| crystal | space group | system | method | result | expt. |
|---|---|---|---|---|---|
| W2SeO9 | Cmmm | - | PET-OMAD-S (machine-learned potential) | lowest zone-centre optic mode frequency (negative when imaginary) -289.5 cm-1 | - |
| TiTaAl2 | Pmmm | at 1.5 GPa | DFT (PBEsol) | lowest zone-centre optic mode frequency (negative when imaginary) 91.16 cm-1 | - |
| MoSe2 | - | sheet, -1.2% uniaxial strain in its plane, at right angles to a shortest lattice vector | Stillinger-Weber (force field) | lowest zone-centre optic mode frequency (negative when imaginary) 166.6 cm-1 | - |
| PdTe2 | P-3m1 | -3% biaxial strain in the (0001) plane | PET-OMAD-S (machine-learned potential) | lowest zone-centre optic mode frequency (negative when imaginary) 72.31 cm-1 | - |
| C2GeSi3 | P3m1, no. 156 | - | PET-MAD-S 1.6 (machine-learned potential) | lowest zone-centre optic mode frequency (negative when imaginary) 38.20 cm-1 | - |
| AlGaN2 | P3m1, no. 156 | - | DFT (PBEsol) | lowest zone-centre optic mode frequency (negative when imaginary) 181.2 cm-1; relative permittivity ε_r (electronic contribution, averaged over directions) 5.128; mean long-wavelength refractive index 2.264; birefringence (n_e − n_o) 0.037 | Al0.5Ga0.5N (alloy, P63mc): electronic permittivity 4.4 (film, in the basal plane, infrared ellipsometry) |
| lithium zinc nitride | F-43m, no. 216 | - | DFT (PBEsol) | lowest zone-centre optic mode frequency (negative when imaginary) 340.6 cm-1 | - |
| NaNbS2 | P6_3/mmc, no. 194 | - | DFT (PBE) | lowest zone-centre optic mode frequency (negative when imaginary) 51.84 cm-1 | - |